Q: What does GFN1-xTB (tight binding) give for SiGe5C2 in P3m1?
A: The DOS within ~0.2 eV of E_F is 0.252 states/eV per atom.

Q: What does PBE+D4 give for InGaO2 in R3m?
A: The DOS within ~0.2 eV of E_F is 0.123 states/eV per atom.

Q: What does DFT-LDA give for Sn3SiC2 in P3m1 (-1.2% biaxial strain in the (0001) plane)?
A: The DOS within ~0.2 eV of E_F is 0.273 states/eV per atom.

Task: estimate the DFT-LDA result for VPtSe4 in P2/m.
Answer: DOS within ~0.2 eV of E_F 0.519 states/eV per atom, spin polarization P close to the Fermi level 62.05 % and maximum local spin moment 1.175 Bohr magnetons

Q: What does r²SCAN give for TiZrN2 in P-6m2 (on the lattice of HfZrN2)?
A: The DOS within ~0.2 eV of E_F is 0.317 states/eV per atom and the Fermi velocity averaged over the Fermi surface is 3.751 10⁵ m/s.

Task: estimate the DFT-LDA result for SrCaVO4 in I4mm.
Answer: DOS within ~0.2 eV of E_F 0.329 states/eV per atom, spin polarization P close to the Fermi level 70.03 % and maximum local spin moment 0.531 Bohr magnetons

Task: estimate the PBE+D3(BJ) result for Se in Pmma.
Answer: DOS within ~0.2 eV of E_F 0.466 states/eV per atom and Fermi velocity averaged over the Fermi surface 11.31 10⁵ m/s

Q: What does revTPSS give for Si5C in I-4m2 (+1% axial strain in the [001] direction)?
A: The DOS within ~0.2 eV of E_F is 0.058 states/eV per atom.

Task: estimate the r²SCAN result for CoSi in Fm-3m.
Answer: DOS within ~0.2 eV of E_F 0.649 states/eV per atom

Q: What does GGA-PBE give for Mn2PdPtNi4 in Pmm2?
A: The DOS within ~0.2 eV of E_F is 0.966 states/eV per atom, the spin polarization P close to the Fermi level is 11.14 % and the maximum local spin moment is 3.412 Bohr magnetons.

Q: What does GGA-PBEsol give for YNbNiZn in Pm?
A: The DOS within ~0.2 eV of E_F is 1.025 states/eV per atom and the Fermi velocity averaged over the Fermi surface is 1.904 10⁵ m/s.

Task: estimate the GGA-PBEsol result for NbVCSn in P3m1 (at p = 12 GPa).
Answer: DOS within ~0.2 eV of E_F 0.779 states/eV per atom, spin polarization P close to the Fermi level -2.35 % and maximum local spin moment 0.697 Bohr magnetons

Q: What does GGA-PBEsol give for FeCo7 in P-6m2 (+1.6% (0001) biaxial strain, out-of-plane dimension fixed)?
A: The DOS within ~0.2 eV of E_F is 0.975 states/eV per atom, the spin polarization P close to the Fermi level is -64.12 %, the maximum local spin moment is 2.394 Bohr magnetons and the avg. in-plane stress (+ = tension) is 8.860 GPa.

Task: estimate the GGA-PBEsol result for YNbCS in R3m (at 3 GPa).
Answer: DOS within ~0.2 eV of E_F 0.274 states/eV per atom and Fermi velocity averaged over the Fermi surface 3.557 10⁵ m/s

Task: estimate the r2SCAN+rVV10 result for WNbS3Se in P3m1.
Answer: DOS within ~0.2 eV of E_F 0.431 states/eV per atom

Task: estimate the GGA-PBE result for NiZnInSb in P3m1 (+1.5% (0001) biaxial strain, out-of-plane dimension fixed).
Answer: DOS within ~0.2 eV of E_F 0.408 states/eV per atom, Fermi velocity averaged over the Fermi surface 7.480 10⁵ m/s, ΔE vs. the undeformed cell 4.439 meV atom⁻¹ and avg. in-plane stress (+ = tension) 2.386 GPa

Q: What does rev-vdW-DF2 give for Al2TeS in Fmmm?
A: The DOS within ~0.2 eV of E_F is 0.107 states/eV per atom.

Q: What does GGA-PBE give for alpha-MnS in Fm-3m ((001) in-plane biaxial strain of -2.4%) (remark: not the ground state)?
A: The DOS within ~0.2 eV of E_F is 0.538 states/eV per atom, the Fermi velocity averaged over the Fermi surface is 5.605 10⁵ m/s, the spin polarization P close to the Fermi level is -9.07 %, the maximum local spin moment is 3.916 Bohr magnetons, the ΔE vs. the undeformed cell is 8.037 meV atom⁻¹ and the avg. in-plane stress (+ = tension) is -3.796 GPa.
Measurements on unstrained MnS (α, Fm-3m) find an ordered moment of 5 μB (for Mn, 4.2 K).

Task: estimate the GGA-PBE result for AgTiS2 in R3m.
Answer: DOS within ~0.2 eV of E_F 0.564 states/eV per atom and Fermi velocity averaged over the Fermi surface 3.387 10⁵ m/s

Q: What does r²SCAN give for fcc Ag?
A: The DOS within ~0.2 eV of E_F is 0.257 states/eV per atom, the Fermi velocity averaged over the Fermi surface is 14.73 10⁵ m/s, the isotropic shear modulus μ (Hill approximation) is 29.57 GPa, the polycrystalline Young's modulus (Hill) is 80.98 GPa, the C11 is 124.2 GPa and the C12 is 92.96 GPa.
As measured, it has a shear modulus of 30 GPa (bulk), a Young's modulus of 81 GPa, a C11 of 123 GPa and a C12 of 93 GPa (cubic, single crystal, 298 K, adiabatic).

Task: estimate the BLYP result for PtNiCu6 in P4/mmm.
Answer: DOS within ~0.2 eV of E_F 0.486 states/eV per atom

Task: estimate the GGA-PBE result for PtAu in R-3m ((0001) in-plane biaxial strain of -1.6%).
Answer: DOS within ~0.2 eV of E_F 0.510 states/eV per atom and Fermi velocity averaged over the Fermi surface 7.103 10⁵ m/s

Task: estimate the DFT-LDA result for NbS2 in P63/mmc.
Answer: DOS within ~0.2 eV of E_F 0.837 states/eV per atom

Task: estimate the optB88-vdW result for Ga2NP in P-6m2 (remark: doubtful).
Answer: DOS within ~0.2 eV of E_F 0.103 states/eV per atom

Q: What does GGA-PBEsol give for ZrNb4C2N3 in R3m (+1.6% (0001) biaxial strain, out-of-plane dimension fixed)?
A: The DOS within ~0.2 eV of E_F is 0.418 states/eV per atom, the ΔE vs. the undeformed cell is 11.41 meV atom⁻¹ and the avg. in-plane stress (+ = tension) is 10.25 GPa.

Task: estimate the GGA-PBE result for Mn3Ru3Ge2 in Amm2.
Answer: DOS within ~0.2 eV of E_F 0.916 states/eV per atom, spin polarization P close to the Fermi level -12.65 % and maximum local spin moment 2.624 Bohr magnetons

Q: What does GGA-PBE give for Hf2NbTi2C5 in R3m ((0001) in-plane biaxial strain of +1.5%)?
A: The DOS within ~0.2 eV of E_F is 0.234 states/eV per atom, the ΔE vs. the undeformed cell is 8.427 meV atom⁻¹ and the avg. in-plane stress (+ = tension) is 7.860 GPa.

Q: What does PW91 give for WTaCAl in R3m?
A: The DOS within ~0.2 eV of E_F is 0.753 states/eV per atom and the Fermi velocity averaged over the Fermi surface is 3.744 10⁵ m/s.

Q: What does DFT-LDA give for AgAuCuSn in P3m1?
A: The DOS within ~0.2 eV of E_F is 0.343 states/eV per atom.

Q: What does GGA-PBEsol give for Na4Ca2CS2 in P4/mmm?
A: The DOS within ~0.2 eV of E_F is 0.974 states/eV per atom.

Q: What does GGA-PBEsol give for Cd2Sn2S3Te in Pmmm?
A: The DOS within ~0.2 eV of E_F is 0.170 states/eV per atom.

Q: What does GGA-PBEsol give for delta-HfN?
A: The DOS within ~0.2 eV of E_F is 0.301 states/eV per atom, the Fermi velocity averaged over the Fermi surface is 10.95 10⁵ m/s, the isotropic shear modulus μ (Hill approximation) is 173.0 GPa, the polycrystalline Young's modulus (Hill) is 433.8 GPa, the C11 is 655.1 GPa and the C12 is 112.9 GPa.
In experiments on HfN (Fm-3m), the shear modulus is 202 GPa (cubic), the Young's modulus is 420 GPa (ceramic, 298 K, stoichiometric, porosity unknown), the C11 is 679 GPa (295 K, neutron scattering) and the C12 is 119 GPa (295 K, neutron scattering).